rocksalt indium mononitride, uniaxially strained by -0.5% along [111] by r²SCAN → mean atomic volume 12.6 Å³/atom [expt.: unstrained InN (P63mc): volume = 15.39 Å³/atom (diffraction)]
Rb2VCl3F (Immm), uniaxially strained by +0.8% along [001] by r²SCAN (remark: not the ground state) → mean atomic volume 25.4 Å³/atom
CdSe (R-3m) by BEEF-vdW (remark: doubtful: it relaxed to a cell whose proportions differ from the given one's by over 8%) → mean atomic volume 37.9 Å³/atom [expt.: CdSe (P63mc): volume = 28.05 Å³/atom (diffraction)]
Pt2AuCu2 (C2/m) by GGA-PBEsol → mean atomic volume 14.1 Å³/atom
Pt2ZnCu5 (I4/mmm) by r2SCAN+SOC → mean atomic volume 12.7 Å³/atom
CuAgSn (P4/nmm) by LDA → mean atomic volume 18.5 Å³/atom
Cr2AlGaS6 (Cm) by r2SCAN+rVV10 → mean atomic volume 19.3 Å³/atom
NiZnAs (P4/nmm) by GGA-PBEsol → mean atomic volume 14.1 Å³/atom
CaBiS2Br (C2/m), +1% biaxial strain in the (010) plane by r²SCAN → mean atomic volume 28.0 Å³/atom
MgZnSe2 (P-4m2), under 6 GPa pressure by HSE03 → mean atomic volume 22.6 Å³/atom
LuCoSi (P4/nmm) by r²SCAN → mean atomic volume 16.2 Å³/atom
ZrTi2Al2 (P4/mbm) by r2SCAN+SOC → mean atomic volume 17.8 Å³/atom
Mg2AgAlSe4 (I-42m), +1.6% biaxial strain in the (001) plane by TPSS → mean atomic volume 26.1 Å³/atom
MoSeTe (P6_3mc) by rVV10 → mean atomic volume 23.5 Å³/atom
FrScTe2 (P6_3/mmc) by r2SCAN+D3(BJ) → mean atomic volume 36.2 Å³/atom
AgAuN4Te2 (P-1), uniaxially strained by +1.5% along [010] by rVV10 → mean atomic volume 26.5 Å³/atom